Formula  Symmetry  System  experimental value  Method  Remark  Result
Co4AlGe3  R3  -  -  DFT-r2SCAN  -  formation energy per atom -0.16 eV atom⁻¹
kagome FeSn  P6/mmm  -  ordered moment = 1.5 μB (B35, for Fe, 77 K)  DFT-r2SCAN  -  maximum local magnetic moment 2.60 μ_B; saturation magnetization 0.76 T; magnitude of the spin polarisation P at the Fermi energy 7 %; lowest energy among non-FM spin configurations, referenced to FM 12 meV per magnetic atom
monoclinic SrMnN2  P21/c  -  -  DFT-r2SCAN  -  mass density 4.91 g/cm^3; energy above the convex hull of competing phases 31 meV/atom; E_coh 4.46 eV atom⁻¹
rhombohedral Bi6TeO12  R-3  -  -  DFT-r2SCAN  -  magnetization M 0.00 μ_B/atom
cubic Mg2Si  -  -  volume = 21.22 Å³/atom (diffraction)  DFT-r2SCAN  -  V/N 21.2 Å³/atom
herzenbergite (SnS)  -  -  density = 5.197 g/cm³ (herzenbergite, calculated from cell, X-ray)  rev-vdW-DF2  -  mass density 5.09 g/cm^3; energy above the convex hull of competing phases -123 meV/atom
rhombohedral Sr6YAl(BO3)6  R-3  -  -  DFT-r2SCAN  -  elastic shear modulus 50 GPa; E 128 GPa
tetragonal Nb3Tc2  I4/mmm  -  -  r2SCAN+rVV10  -  K_0 241 GPa
1T-VS2  -  -  -  r2SCAN+rVV10  the magnetic order is undecided  maximum local magnetic moment 1.04 μ_B; saturation magnetization 0.22 T; magnitude of the spin polarisation P at the Fermi energy 63 %; lowest energy among non-FM spin configurations, referenced to FM 2.9 meV per magnetic atom
orthorhombic Ta4BeB3  Amm2  -  -  DFT-r2SCAN  -  B p partial density of states at the Fermi level 0.0142 per eV per atom of any kind
thortveitite-type In2Ge2O7  -  -  band gap = 4.43 eV  r2SCANh  -  calculated lowest direct bandgap 3.72 eV; mass density 5.72 g/cm^3; energy above the convex hull of competing phases -9 meV/atom
cubic ZnBe3Te4  P-43m  -  -  AFQMC on cohesion (with the RPA's size correction)  -  atomisation energy per atom calculated with AFQMC 3.18 eV atom⁻¹; proportion of the cohesion energy arising from correlation effects 36 %
triclinic TlMnF6  P-1  -  -  r2SCAN+U  -  maximum local magnetic moment 3.29 μ_B; saturation magnetization 0.00 T; lowest energy among non-FM spin configurations, referenced to FM -2 meV per magnetic atom
monoclinic ScGa7N8  Cm  (0 0 1) face, alternate slab termination  -  DFT-r2SCAN  -  surface energy per unit area 1.77 J m⁻²
fcc La  Fm-3m  -  -  DFT-r2SCAN  -  formation energy per atom 0.01 eV atom⁻¹
corundum-type Mg4Ta2O9  -  -  -  the RPA on formation and cohesion (on r2SCAN's orbitals)  -  RPA cohesive energy 6.02 eV atom⁻¹; RPA energy of formation ΔE_f -3.11 eV atom⁻¹
tetragonal ZnF2  -  -  cohesive energy = 3.63 eV per atom (heats of formation)  AFQMC on cohesion (with the RPA's size correction)  -  atomisation energy per atom calculated with AFQMC 3.648 eV atom⁻¹; proportion of the cohesion energy arising from correlation effects 27 %
orthorhombic Li2Si2O5  Ccc2  -  -  r2SCAN+rVV10  -  magnetization M 0.00 μ_B/atom
CuHg2AlS4  I-42m  -  -  DFT-r2SCAN  -  magnetization M 0.00 μ_B/atom
orthorhombic Ca2CrO4  Pna21  -  -  r2SCAN+U  -  elastic shear modulus 48 GPa; E 124 GPa
orthorhombic SiClF3  Cmc21  -  -  r2SCAN+rVV10  -  V/N 17.1 Å³/atom
Rb2MnF6  P63mc  -  -  r2SCAN+U  -  elastic shear modulus 13 GPa; E 32 GPa
tetragonal InAsO4  I41/a  -  -  DFT-r2SCAN  -  V/N 10.9 Å³/atom
tetragonal V2Ru3In  P4/mmm  (0 0 1) face  -  DFT-r2SCAN  -  WF 3.97 eV
KI  Fm-3m  -  volume = 43.78 Å³/atom (diffraction)  r2SCAN+rVV10  -  V/N 43.0 Å³/atom
tetragonal Ag2CdGeSe4  I-4  -  -  DFT-HSE06  -  E 41.3 GPa; elastic shear modulus 15 GPa; elastic bulk modulus 49 GPa; universal elastic anisotropy factor 0.74
orthorhombic SrSnS3  Pnma  -  -  HSE06+D3  -  V/N 21.6 Å³/atom
ye'elimite (Ca4Al6O12(SO4))  I-43m  -  -  DFT-HSE06  -  calculated lowest direct bandgap 6.57 eV
LaAu3In4  P4/mmm  -  -  DFT-r2SCAN  -  formation energy per atom -0.55 eV atom⁻¹
Ruddlesden-Popper Sr2SnO4  I4/mmm  (1 0 0) face  -  DFT-r2SCAN  -  surface energy per unit area 1.03 J m⁻²
monoclinic Na6Ti2O7  P2/c  -  -  DFT-r2SCAN  -  magnetization M 0.00 μ_B/atom
orthorhombic Ba3Fe2O6  Cmce  -  -  r2SCAN+U  -  V/N 17.8 Å³/atom